wurtzite zinc telluride by GGA-PBEsol => second-order elastic constant C<sub>33</sub> 101.3 GPa, second-order elastic constant C<sub>44</sub> 19.68 GPa, Poisson's ratio ν<sub>H</sub> in the Hill approximation 0.296, v<sub>L</sub> (polycrystal) 3.786 km/s, transverse sound velocity v<sub>t</sub> of the polycrystalline aggregate 2.039 km/s, Θ<sub>D</sub> (elastic) 223.7 K; vs lab value: ZnTe (F-43m): Poisson's ratio = 0.3 (isotropic average of measured elastic constants), longitudinal speed of sound = 3.8 km/s (298 K), Debye temperature = 230 K (calorimetric, low-temperature heat capacity)
NaAlSSe (No. 160) by DFT-LDA => second-order elastic constant C<sub>33</sub> 64.42 GPa, second-order elastic constant C<sub>44</sub> 1.62 GPa, Poisson's ratio ν<sub>H</sub> in the Hill approximation 0.406